Simulation summary

We ran LDA on CoAs (P63/mmc) and found that its density of electronic states g(E) within roughly 0.2 eV on either side of the Fermi level is 0.612 states/eV per atom and its ⟨vF⟩ is 4.787 10⁵ m/s.
We ran PET-OMAD-S (machine-learned potential) on InBP2 (P-4m2) and found that its θD from elastic constants is 459.9 K.
We ran LAK on Hg2ZnTe3 (I-4m2) and found that its average volume per atom is 35.2 Å^3/atom.
We ran PBEsol on SiGe (Pmma) and found that its formation energy is 0.01 eV/atom.
When HfSiC2 (P3m1) (+1.6% biaxial strain in the (0001) plane, other dimensions held) is calculated with revPBE, the hole effective mass mh* harmonically averaged over directions is 1.639 m₀, the total energy per atom referenced to zero strain is 7.286 meV/atom and the mean in-plane stress σ∥ (positive = tensile) is 5.299 GPa.
When In (I4/mmm) (+1.5% shear strain between [001] and [100]) is calculated with PBEsol, the nearest-neighbor distance averaged over all atoms is 3.263 Å.
We ran r²SCAN on MgCNi3 (Pm-3m) (12 GPa) and found that its density of electronic states g(E) within roughly 0.2 eV on either side of the Fermi level is 0.815 states/eV per atom, its unscreened plasma energy averaged over polarisation directions is 3.618 eV and its ρ0λ averaged over transport directions is 10.43 10⁻¹⁶ Ω m². Experiment gives MgCNi3 (Pm-3m) at ambient pressure a plasma energy of 2.11 eV (polycrystal, 300 K, Drude-Lorentz fit to infrared conductivity).
When hcp Lu (under uniaxial strain of -1% in the [0001] direction) is calculated with PBEsol, the density of electronic states g(E) within roughly 0.2 eV on either side of the Fermi level is 1.540 states/eV per atom, the ⟨vF⟩ is 3.449 10⁵ m/s, the unscreened plasma energy averaged over polarisation directions is 4.480 eV, the Drude ħω_p (ab-plane component) is 3.780 eV, the Drude plasma frequency for light polarized along c is 5.626 eV and the ρ0λ averaged over transport directions is 9.321 10⁻¹⁶ Ω m².